First-principles data

When NaClF2 (P6_3/mmc) is calculated with GAM, the computed lowest direct band-gap energy E_dir is 2.485 eV. We ran RS-DDH on Rb2Na2SeTe (P4mm) (on the lattice of K2Na2SeTe) and found that its computed lowest direct band-gap energy E_dir is 3.709 eV. When Ba2PtO4 (Pbam) is calculated with r2SCAN, the computed lowest direct band-gap energy E_dir is 0.986 eV. When beta-cristobalite SiO2 (I-42d) (+1.5% shear strain between [110] and [001]) is calculated with N12, the computed lowest direct band-gap energy E_dir is 6.245 eV. Experimentally, unstrained SiO2 (P42/mnm) has an optical gap of 8.75 eV (single crystal, 290 K, optical absorption threshold). When ordered MoSe0.25Te1.75 (Cm) is calculated with rev-vdW-DF2, the computed lowest direct band-gap energy E_dir is 0.857 eV. When S (P3_221) (+2.4% shear strain between [1-100] and [11-20]) is calculated with r²SCAN+D3(BJ), the computed lowest direct band-gap energy E_dir is 2.338 eV. We ran LDA on CsH2N (Cm) (+2% biaxial strain in the (100) plane) and found that its computed lowest direct band-gap energy E_dir is 1.873 eV. We ran HSE06 on NaBaAgSnS4 (I-4) and found that its computed lowest direct band-gap energy E_dir is 2.736 eV. When Li2HfCl6 (R-3) is calculated with r²SCAN+D3(BJ)-ATM, the computed lowest direct band-gap energy E_dir is 4.678 eV. We ran LMBJ on ordered Mg0.625Cd0.125Zn0.25O (P4/mmm) (at 10 GPa) and found that its computed lowest direct band-gap energy E_dir is 5.262 eV. We ran B3PW91 on GeZr2C3 (P3m1) and found that its computed lowest direct band-gap energy E_dir is 1.864 eV. When ZrPdSn (F-43m) (+2% biaxial strain in the (111) plane) is calculated with evGW@r²SCAN, the computed lowest direct band-gap energy E_dir is 1.586 eV. When KSeO2Br (P2_1/m) is calculated with r2SCAN, the computed lowest direct band-gap energy E_dir is 1.964 eV. We ran HSE06 on Ba2AuO2F (R-3m) and found that its computed lowest direct band-gap energy E_dir is 3.614 eV, its modulus of rigidity (Hill average) is 11.88 GPa, its polycrystalline Young's modulus (Hill) is 32.85 GPa, its elastic stiffness constant C11 is 75.07 GPa, its elastic stiffness constant C12 is 52.49 GPa and its elastic stiffness constant C13 is 34.11 GPa. When Cu3AgCl4 (I-42m) (+1.6% biaxial strain in the (001) plane, other dimensions held) is calculated with GW (G0W0 from HSE06), the computed lowest direct band-gap energy E_dir is 2.475 eV. We ran HSE06 on Ga2AlAs3 (P3m1) (+2.4% biaxial strain in the (0001) plane) and found that its computed lowest direct band-gap energy E_dir is 1.104 eV, its strain energy per atom is 13.67 meV atom⁻¹ and its mean in-plane stress σ_∥ (positive = tensile) is 3.812 GPa. We ran LDA on Li2SiSe3 (Cc) and found that its computed lowest direct band-gap energy E_dir is 2.411 eV. When InAl5As3Sb3 (P3m1) (-1.5% biaxial strain in the (11-20) plane, other dimensions held) is calculated with sX-LDA, the computed lowest direct band-gap energy E_dir is 0.713 eV. We ran HSE06 on AgIn3As2S2 (P-4m2) (at 3 GPa) and found that its computed lowest direct band-gap energy E_dir is 0.807 eV. We ran r²SCAN0 on chalcostibite CuSbS2 (-1.5% biaxial strain in the (001) plane) and found that its computed lowest direct band-gap energy E_dir is 2.535 eV. As measured, unstrained CuSbS2 (Pnma) has a smallest direct gap of 1.6 eV (300 K, optical absorption). We ran r2SCAN on Pb5SSe3Te (I4mm) (-1.5% uniaxial strain along [001]) and found that its computed lowest direct band-gap energy E_dir is 0.582 eV. We ran HSE06 on Mg2CdZnO4 (P-42m) and found that its computed lowest direct band-gap energy E_dir is 3.008 eV. We ran MN15 on InGaSSe (Cm) (-1.5% biaxial strain in the (001) plane) and found that its computed lowest direct band-gap energy E_dir is 3.824 eV. We ran HSE06 on B1 CaO and found that its computed lowest direct band-gap energy E_dir is 5.740 eV. As measured, it has a smallest direct gap of 6.88 eV (NaCl type, single crystal, 2 K, direct gap at X point). When NaBiHf2O6 (Imm2) (+2% uniaxial strain along [001]) is calculated with evGW0@PBEsol, the computed lowest direct band-gap energy E_dir is 4.858 eV. When BaY2S2Se2 (Cccm) is calculated with r²SCAN0, the computed lowest direct band-gap energy E_dir is 4.204 eV. We ran LC-ωPBE on ordered Mg0.5Zn0.5Se (P-4m2) (at 3 GPa) and found that its computed lowest direct band-gap energy E_dir is 7.750 eV. When SrSnHgO2Br2 (Cm) (on the lattice of SrSnHgO2Cl2) is calculated with HSE12s, the computed lowest direct band-gap energy E_dir is 3.221 eV. When K3Ta2BiO9 (P-3m1) (+2.25% biaxial strain in the (0001) plane) is calculated with mBJ, the computed lowest direct band-gap energy E_dir is 2.478 eV. When GaB3N4 (Pm) is calculated with r2SCAN, the computed lowest direct band-gap energy E_dir is 3.055 eV. When Rb2AgNbO4 (I-42m) is calculated with sX-LDA, the computed lowest direct band-gap energy E_dir is 3.732 eV. When MgCdZn5Se7 (R3m) is calculated with LDA, the computed lowest direct band-gap energy E_dir is 0.861 eV.